Calculated properties

tetragonal LaNaAsI in P4/mmm by PBEsol => computed direct band gap 0.225 eV
InN (indium nitride), under an applied pressure of 4.5 GPa by PBE+D3(BJ) => lowest zone-center optical phonon frequency (negative if imaginary) 79.51 1/cm
TaN in P-62m, +0.75% biaxial strain in the (10-10) plane by PBE => density of states within about 0.2 eV of the Fermi energy 0.100 states/eV per atom, strain energy Es 2.416 meV/atom, average in-plane normal stress (+ tensile, − compressive) 4.571 GPa
monoclinic Na₂H₂BiI in Pm by MACE-MPA-0 (machine-learned potential) (remark: doubtful: it relaxed to a cell whose proportions differ from the given one's by over 8%; without LO-TO splitting) => highest Γ-point phonon frequency 1564 1/cm
orthorhombic Mo₃WTe₈ in Pmm2 by PBE (remark: doubtful) => electron effective mass 0.56 mₑ
V2CrTa3C6 in C2/m, +1.6% biaxial strain in the (100) plane by PBEsol => d_max from Cr to its first coordination shell 2.137 Å, strain along the (100) plane normal -0.900 %
ZrTiS4 in P-3m1, +2.4% biaxial strain in the (0001) plane by PBE+D3(BJ) => strain energy Es 10.86 meV/atom, average in-plane normal stress (+ tensile, − compressive) 3.633 GPa
hexagonal ReMo₂NbS₈ in P6̄m2, -0.5% (0001) biaxial strain by PBE+D3(BJ) => computed Eg 0.00 eV
Y5LuTa2O14 in C2/m by mBJ => computed Eg 4.55 eV
orthorhombic CdCO in I2₁2₁2₁, biaxially strained by +3% in the (001) plane, cell otherwise fixed by PBEsol => nearest-neighbor distance averaged over all atoms 1.686 Å, minimum first-shell distance around C 1.431 Å, d_max from C to its first coordination shell 1.431 Å
NaCl-type zirconium monoboride in Fm3̄m, same cell size and shape as ZrC by PET-OMat-S (machine-learned potential) => polycrystalline longitudinal sound velocity 7.157 km/s, transverse elastic wave velocity in the polycrystal 3.401 km/s, elastic Debye temperature θD 483.8 K
trigonal LaAlO₃ (LAO) in P3m1 by HSE03 => computed Eg 3.20 eV; vs measured: LaAlO3 (rhombohedral perovskite, R-3c): band gap = 5.5 eV (single crystal, 300 K, VUV optical absorption)
tetragonal In₂Ag₉Au in P4/mmm, +2.4% (100) biaxial strain by r2SCAN => computed Eg 0.00 eV
rhombohedral SnGe₄STe₄ in R3m, uniaxial strain ε = +1.5% along [112̄0] by MS2 => computed direct band gap 0.583 eV
wurtzite GaN in P63mc, +2.4% uniaxial strain along [1-100] by PBE (remark: without LO-TO splitting) => highest Γ-point phonon frequency 670 1/cm; vs measured: unstrained GaN (P63mc): highest zone-centre phonon = 692 cm⁻¹ (300 K, inelastic x-ray scattering)
LaBiAl2O6 in P42/mcm by r2SCAN => electron effective mass 0.48 mₑ
rhombohedral NiCo₃Si₄ in R3 by PW91 => computed Eg 0.00 eV
orthorhombic AgNi in Cmmm by PBEsol => ΔEf 0.32 eV atom⁻¹
Cu2Al2Se3Te in C2, -0.8% uniaxial strain along [100] by LDA => computed direct band gap 0.677 eV
hexagonal Zr₃C₂ in P6₃/mmc by MACE-MPA-0 (machine-learned potential) => second-order elastic constant C11 326.1 GPa, second-order elastic constant C12 89.90 GPa, second-order elastic constant C13 60.14 GPa, second-order elastic constant C33 248.7 GPa, second-order elastic constant C44 -59.35 GPa
fct PtCo by PBEsol => volumetric mass density 16.33 g cm⁻³, nearest-neighbor distance averaged over all atoms 2.623 Å, lattice parameter along the a axis 2.656 Å, c 3.662 Å, minimum distance from Pt to any other atom 2.623 Å; vs measured: a = 2.691, c = 3.684 Å (diffraction); PtCo (phase not stated): density = 15.7 g/cm³ (X-ray density)
trigonal ZnGeN₂ (zinc germanium nitride) in P3m1 by PBEsol => K0 161 GPa
brannerite-type ZnV2O6 in C2/m, -0.8% biaxial strain in the (001) plane by PBEsol => computed direct band gap 2.260 eV; vs measured: unstrained ZnV2O6 (C2/m): smallest direct gap = 2.6 eV (powder, diffuse reflectance)
hexagonal La₄P₂S₃ in P6̄m2 by MACE-MPA-0 (machine-learned potential) => second-order elastic constant C44 15.66 GPa